Calculated properties

## YTh2 [P6/mmm]
r2SCAN results
formation energy: 0.1 eV atom⁻¹

## NaCa12Sn4SbTe18 [Cm, No. 8], (100) slab
r2SCAN results
E_surf: 0.3 J/m²

## BaIr2O6 [R3]
r2SCAN results
bulk elastic modulus: 90 GPa

## Ti4MoSe4 [I4/m, No. 87], neutral missing Se atom (V_Se)
r2SCAN results
net magnetic moment of the vacancy supercell relative to the pristine supercell: 0.00 Bohr magnetons

## CuHgBe2AlTe5 [C222, No. 21]
SCAN results
magnetic moment: 0.0 Bohr magnetons per atom

## MgS (magnesium sulfide) [P6_3/mmc, No. 194]
r2SCAN results
bulk elastic modulus: 65 GPa
experiment: MgS (Fm-3m): bulk modulus 78.9 GPa (powder, high-pressure equation of state)

## Ca2LaGa3ZrSi2O14 [C2, No. 5]
HSE06 results
formation energy: -2.9 eV atom⁻¹

## Ta6Ga2Ge9As [C2, No. 5]
LDA results
rigidity modulus: 119 GPa
Young modulus: 291 GPa

## MgTi2N [P-3m1, No. 164]
r2SCAN results
formation energy: -1.0 eV atom⁻¹

## Mg12Zn3TcTe16 [I-43m]
r²SCAN+rVV10 results
calculated density: 4.21 g/cc
energy above the convex hull of competing phases: 82 meV per atom
atomisation energy per atom: 3.10 eV atom⁻¹

## IrSiTe3 [P-31m]
r²SCAN+rVV10 results
mean atomic volume: 28 Å^3/atom

## TiO (titanium monoxide) [Pmmn, No. 59]
r2SCAN results
calculated density: 4.96 g/cc
atomisation energy per atom: 6.51 eV atom⁻¹
DOS at EF: 0.127 per eV per atom
experiment: TiO (NaCl type, Fm-3m): density 4.93 g/cm³ (vacancies on both sublattices); TiO (phase not stated): cohesive energy 6.44 eV per atom

## Y11Ga20AlO48 [C2]
r²SCANh results
mean atomic volume: 11 Å^3/atom

## Fe3Al4N5 [C222, No. 21]
r2SCAN results
calculated density: 4.43 g/cc
energy above the convex hull of competing phases: 174 meV per atom
atomisation energy per atom: 5.30 eV atom⁻¹
DOS at EF: 0.20 per eV per atom

## Ni21Sn2B20 [I4/mmm]
r2SCAN results
magnetic moment: 0.0 Bohr magnetons per atom

## Ba2BiGaO6 [Fm-3m]
r²SCAN+rVV10 results
rigidity modulus: 86 GPa
Young modulus: 215 GPa

## spinel CdSc2Se4, (311) slab
r²SCAN+rVV10 results
E_surf: 0.7 J/m²

## wulfenite (lead molybdate) [I4_1/a, No. 88], (001) slab
r²SCAN+U results
E_surf: 0.3 J/m²

## NaAgNi2V2O8 [P21/m]
HSE06 results
calculated energy gap: 3.7 eV

## Li15CuAl16O32 [P3m1, No. 156]
HSE06 results
calculated density: 3.51 g/cc
energy above the convex hull of competing phases: 30 meV per atom

## In2WO4 [P212121], (103) surface
r²SCAN+rVV10 results
remark: perhaps lowered by a distortion
E_surf: 0.4 J/m²

## TiTaW3Hg [P4/nmm]
r2SCAN results
weighted surface energy of the Wulff shape: 1.30 J/m²
area fraction of the dominant facet family in the Wulff shape: 66 %
particle flatness (Wulff model): 3.85
elongation of the Wulff polyhedron: 1
degree of sphericity of the equilibrium crystal habit: 0.68
formation energy E_f of 5 nm NPs: 0.179 eV atom⁻¹

## GaB6 [R-3m]
r2SCAN results
magnetic moment: 0.0 Bohr magnetons per atom

## Si4ON4H2 [Cmc2_1, No. 36]
r²SCAN+D4 results
bulk elastic modulus: 57 GPa

## ThNiBN [P4/nmm, No. 129]
HSE06 results
calculated energy gap: 0.0 eV

## LiPtRhO4 [P2_1/m, No. 11]
evGW0 from r²SCAN results
evGW0 direct band gap: 2.14 eV

## NiPt3Si4 [Pm, No. 6], (011) slab
RPBE results
C adsorption energy (RPBE): 3.19 eV
O adsorption energy (RPBE): -0.23 eV
carbon adsorption energy minus oxygen adsorption energy calculated with the RPBE functional: 3.42 eV

## SrCaYTaO6 [P-1], (1-10) surface
r2SCAN results
E_surf: 1.2 J/m²

## Ba3Sn2Te6 [R-3c, No. 167]
HSE06 results
calculated minimum vertical gap between the valence and conduction bands: 1.45 eV
calculated E_gap with SO coupling: 1.30 eV
calculated density: 5.25 g/cc
energy above the convex hull of competing phases: 28 meV per atom

## NiCr2O7 (nickel dichromate) [P-1, No. 2], (100) slab, on: cation
r²SCAN+U results
E_ads (H2O, metal/metalloid ion site): -0.98 eV
E_ads (NH3, metal/metalloid ion site): -1.38 eV
H2O adsorption energy minus NH3 adsorption energy on a metal/metalloid cation: 0.40 eV

## Na2SrTeI2 [Ibam, No. 72], (010) slab, against: InP
band alignment (HSE06, as a correction to r²SCAN+rVV10) results
conduction-band discontinuity with respect to InP (HSE06 hybrid functional, lowest-energy surface): 2.46 eV
VBO for holes coming from InP (HSE06, most stable face): -0.26 eV
barrier height min(Φe, Φh) from InP at the HSE06 level: -0.26 eV

## Li2Ba2Mg2Al2GeSiN8 [P-4, No. 81], gap: HSE06, wavelength: 589, thickness: 500
r²SCAN with independent particles and HSE06's gap results
variation of the optical absorption onset with polarisation: 0.16 eV
abs. coeff. (589 nm): 0.00 per μm
theoretical maximum solar cell efficiency for a film 500 nm thick: 0.3 %
high-frequency dielectric constant ε∞ in the independent-particle approximation: 4.66
Abbe no.: 24.6